First-principles data

We ran DFT-PBEsol on HfZrTi4N6 [C2/m] and found that its lattice constant a is 9.671 Å, its unit-cell edge length b is 4.338 Å, its lattice constant c is 6.113 Å, its density is 7.443 g/cm³, its mean nearest-neighbour distance is 2.119 Å and its conventional-cell β is 108.5 degrees.
Measurements on unstrained GaSb (F-43m) find a shear modulus of 34 GPa (polycrystal, 298 K), a Young's modulus of 85 GPa (polycrystal, 298 K), a C11 of 88.5 GPa (single crystal, 298 K, adiabatic) and a C12 of 40.33 GPa (298 K, ultrasonic wave velocities). Measurements on unstrained GaSb (sphalerite, F-43m) find a Poisson's ratio of 0.3. Measurements on unstrained GaSb (zinc blende, F-43m) find a C44 of 43.2 GPa (300 K). We ran DFT-PBE on cubic GaSb [#216] (using the GaBi cell parameters) and found that its shear modulus (VRH average) is 24.38 GPa, its Hill-averaged Young's modulus is 55.17 GPa, its C11 is 50.20 GPa, its C12 is 12.32 GPa, its C44 is 28.87 GPa and its Voigt-Reuss-Hill Poisson ratio ν_VRH is 0.131.
As measured, SnO2 (P42/mnm) has a volume of 11.91 Å³/atom (diffraction). When trigonal SnO2 [#164] is calculated with DFT (LDA), the cell volume per atom is 12.6 Å^3/atom.
When trigonal Sn2S3Se [#156] (-1.5% isotropic strain within the (11-20) plane) is calculated with PBE+D3(BJ), the cell volume per atom is 22.9 Å^3/atom.
When Ti2Pd [I4/mmm] (on the lattice of Hf2Pd) is calculated with DFT (LDA), the density of states N(E) averaged over approximately EF ± 0.2 eV is 0.824 states/eV per atom and the ⟨vF⟩ is 3.313 10⁵ m/s.
We ran HSE06@PBE on Cd2HfPbO6 [I4/m] and found that its calculated VBM–CBM gap is 1.95 eV.
As measured, H2ZnSO5 (C2/c) has a density of 3.2 g/cm³ (298 K). When H2ZnSO5 [P-1] is calculated with DFT-r2SCAN, the lattice constant a is 5.092 Å, the unit-cell edge length b is 5.133 Å, the lattice constant c is 7.488 Å, the density is 3.407 g/cm³, the mean nearest-neighbour distance is 1.375 Å and the shortest bond length from Zn to its first coordination sphere is 2.039 Å.
When tetragonal HfNbCr2Mo4 [#123] is calculated with DFT-r2SCAN (remark: doubtful: the average over energy may be far from the value at the Fermi level itself, and can even change the other way), the density of states N(E) averaged over approximately EF ± 0.2 eV is 0.683 states/eV per atom.
When monoclinic Ba2SrPb3O9 [#6] is calculated with rVV10+U, the calculated VBM–CBM gap is 0.00 eV.
When AgHF2 [R-3m] is calculated with DFT-PBEsol, the density is 4.412 g/cm³, the mean nearest-neighbour distance is 1.470 Å, the lattice constant a is 3.692 Å, the lattice constant c is 14.05 Å and the average of the 6 shortest interatomic distances from the Ag site is 2.444 Å.
We ran DFT-PBE on In5P3As2 [Imm2] (remark: doubtful: it includes the strain energy of another functional's geometry) and found that its E_form is -0.24 eV atom⁻¹.
We ran DFT-PBE on orthorhombic HfTa [#65] and found that its density of states N(E) averaged over approximately EF ± 0.2 eV is 1.696 states/eV per atom.